[r²SCAN] hcp magnesium (P6_3/mmc): unit cell dimension a = 3.180 angstrom, lattice parameter c = 5.156 angstrom [measured: a = 3.21, c = 5.21 Å (cph)]
[CAM-B3LYP] Rh2O3 (R-3c), on the r2SCAN structure: calculated E_g = 5.97 eV [measured: optical gap 1.22 eV (corundum, 298 K, indirect, reflectance)]
[r²SCAN] TbPO4 (I41/amd) (remark: 4f levels left out): calculated E_g = 6.69 eV
[GGA-PBE] Rb2Zn3(SeO3)4 (P21/c): unit-cell edge length b = 7.340 angstrom, lattice parameter c = 15.189 angstrom, crystallographic angle β = 94.86 degrees
[GGA-PBE] barium strontium titanium oxide (Ba3Sr2Ti5O15) (C2/m): unit cell dimension a = 16.906 angstrom, unit-cell edge length b = 5.640 angstrom, lattice parameter c = 6.908 angstrom, crystallographic angle β = 105.80 degrees
[B3LYP] In4(P2S6)3 (P2_1/c) (remark: it relaxed far from the starting structure): calculated E_g^dir = 2.70 eV
[r2SCAN0] K2Mn(SO4)2·2H2O (P-1) (remark: in its own antiferromagnetic order): total magnetic moment per atom = 0.00 μB/atom
[r2SCAN0] cubic barium zirconate: orientation-averaged shear modulus G = 107 GPa, E (polycrystalline average) = 267 GPa, polycrystalline Poisson's ratio ν = 0.244, elastic stiffness constant C11 = 338 GPa, elastic stiffness constant C12 = 91.4 GPa, elastic stiffness constant C13 = 91.4 GPa [measured: shear modulus 103 GPa, Young's modulus 243 GPa, Poisson's ratio 0.237 (polycrystal, 96% dense, 298 K)]
[B3LYP] livingstonite (HgSb4S8) (remark: it relaxed far from the starting structure): unit cell dimension a = 24.387 angstrom, unit-cell edge length b = 4.719 angstrom, lattice parameter c = 30.803 angstrom, crystallographic angle β = 102.65 degrees
[HSEsol] L12 Fe3Pt: cell volume per atom = 13.1 Å3/atom [measured: volume 14.49 Å³/atom (diffraction)]
[r2SCAN+U] spinel nickel chromite (Fd-3m): formation energy from the elements = -2.03 eV/atom [measured: formation enthalpy -1375.7 kJ/mol (cubic, 298 K)]
[r2SCAN, corrected for spin-orbit coupling] rock-salt thorium monosulfide: formation energy from the elements = -2.03 eV/atom [measured: formation enthalpy -94.5 kcal/mol (single crystal, 298 K)]